Computed values

At the HISS level, rhombohedral RbBrF2 (space group R-3m) ((0001) in-plane biaxial strain of -1.5%) shows a theoretical E_g^dir of 5.516 eV.

At the DFT-r2SCAN level, tetragonal AlGaSrS4 (space group P4/nbm) (remark: without LO-TO splitting) shows a highest optical phonon frequency at Γ of 488 1/cm.

At the DFT-PBEsol level, monoclinic Mg3BeTe4 (space group Cm) (remark: doubtful: two programs disagree under PBEsol) shows an atomic volume of 30 Å³/atom.

At the DFT-PBEsol level, tetragonal Ga3V (space group I4/mmm) shows a lowest zone-center optical phonon frequency (negative if imaginary) of 127.4 1/cm.

At the HISS level, tetragonal ZnAgPt2 (space group P4/mmm) (at 6 GPa) shows a DOS near E_F (about ±0.2 eV) of 0.237 states/eV per atom.

According to GFN1-xTB (tight binding), WC-type ZrS (space group P-6m2) ((10-10) in-plane biaxial strain of +1%) has an atomic volume of 20 Å³/atom. When unstrained ZrS (P4/nmm) is measured, the volume is 19.88 Å³/atom (diffraction).

At the DFT-PBEsol level, full-Heusler AlFe2Ta (at 4 GPa) shows an atomic volume of 12 Å³/atom.

According to DFT-PBEsol, cubic As4SiS8 (space group F-43m) (remark: without LO-TO splitting) has a highest optical phonon frequency at Γ of 465 1/cm.

At the MACE-MPA-0 (machine-learned potential) level, La4Au3Ge (space group Pmm2) shows an atomic volume of 28 Å³/atom.

According to DFT-r2SCAN, tetragonal InCuNi2 (space group P4/mmm) has an enthalpy of formation of -0.1 eV per atom.

At the r²SCAN+D3(BJ) level, α-HgS ((10-10) in-plane biaxial strain of -1.5%) (remark: doubtful: two programs disagree under rev-vdW-DF2) shows a longest Hg–X distance (X = first-shell neighbor) of 2.392 Å.

According to MACE-MPA-0 (machine-learned potential), monoclinic TaLi3O4 (space group C2/m) ((001) in-plane biaxial strain of -2%) has a strain energy per atom of 5.357 meV/atom and a half-trace of the in-plane stress tensor (compression negative) of -4.626 GPa.

At the PBEsol+D3(BJ) level, hexagonal LiCsSe (space group P-6m2) shows an atomic volume of 28 Å³/atom.

At the DFT-r2SCAN level, trigonal GaIn3B2Sb6 (space group P3m1) shows a density of 5.715 g/cm^3, a mean NN distance of 2.553 Å, a unit-cell parameter a of 4.279 Å, a c-axis lattice parameter of 21.37 Å and an average distance from the Sb site to its first coordination shell of 2.662 Å.

At the DFT-PBEsol level, orthorhombic CdPdYGe2 (space group F222) shows a DOS near E_F (about ±0.4 eV) of 0.254 states/eV per atom.

According to r²SCAN+rVV10, rhombohedral FeLaO3 (space group R-3c) ((0001) in-plane biaxial strain of +2.4%) has an atomic volume of 12 Å³/atom. In experiments on unstrained FeLaO3 (Pnma), the volume is 12.14 Å³/atom (275 K, diffraction).

According to DFT-HSE06, orthorhombic Ru4ZrTi3 (space group Pmmm) has a theoretical bandgap of 0.0 eV.

According to DFT-r2SCAN, monoclinic CdNaKO2 (space group C2/m) (remark: doubtful) has a hole conductivity effective mass (directional harmonic mean) of 1.106 m0.

At the r²SCAN+D4 level, rhombohedral Sr2LiO6I (space group R-3) shows a conduction-band effective mass of 0.71 m0.

According to DFT-PBEsol, K2CdZnP2 (space group P-6m2) (remark: doubtful: the gap is so narrow that the bands may be inverted) has a hole conductivity effective mass (directional harmonic mean) of 0.127 m0.

According to Stillinger-Weber (force field), rhombohedral HgCdS2 (space group R3m) (at 4.5 GPa) has an atomic volume of 23 Å³/atom.

According to DFT-HSE06, trigonal InSc5N6 (space group P-3m1) (remark: doubtful: it includes the strain energy of another functional's geometry) has an enthalpy of formation of -1.7 eV per atom.

According to DFT-PBEsol, hexagonal Zr2V (space group P6/mmm) (remark: without LO-TO splitting) has a highest optical phonon frequency at Γ of 188 1/cm.

According to DFT-r2SCAN, InVO4 (space group F-43m) has an enthalpy of formation of -2.1 eV per atom.

At the DFT-r2SCAN level, tetragonal PdSrP (space group I4_1md) (ε = -1.5% along [100], all other strain components zero) shows a lowest zone-center optical phonon frequency (negative if imaginary) of 103.0 1/cm.

At the DFT-PBEsol level, tetragonal ZnRu3 (space group P4/mmm) shows an atomic volume of 13 Å³/atom.

At the MN15-L level, orthorhombic ZnHgMg2Te4 (space group Pmm2) ((100) in-plane biaxial strain of -0.8%) shows a theoretical bandgap of 1.5 eV.

At the DFT-HSE06 level, orthorhombic Al2SrO4 (space group Ama2) shows a conduction-band effective mass of 0.44 m0.

At the DFT-HSE06 level, trigonal PtZrHfSe6 (space group P3m1) ((0001) in-plane biaxial strain of +1%) shows a theoretical E_g^dir of 1.317 eV.

According to DFT-PBEsol, Li4Sr3Sn2N6 (space group C2/m) has an average electronic part of the relative permittivity of 6.100 and a long-wavelength refractive index n_∞ averaged over polarisation directions of 2.470.

At the MACE-MPA-0+D3(BJ) (machine-learned potential) level, tetragonal GaAuBe2Se4 (space group I-42m) shows a G_VRH of 20.69 GPa, a Young's modulus (Voigt–Reuss–Hill average) of 56.71 GPa, a C11 of 88.00 GPa, a C12 of 58.72 GPa, a C13 of 65.26 GPa and a C33 of 109.7 GPa.

At the HISS level, tetragonal Zn4BeS5 (space group I-4m2) shows a C13 of 67.92 GPa, a C33 of 125.2 GPa, a C44 of 56.11 GPa, a VRH Poisson's ratio of 0.288, a longitudinal sound velocity v_l (polycrystalline) of 6.047 km/s and a v_t (polycrystal) of 3.297 km/s.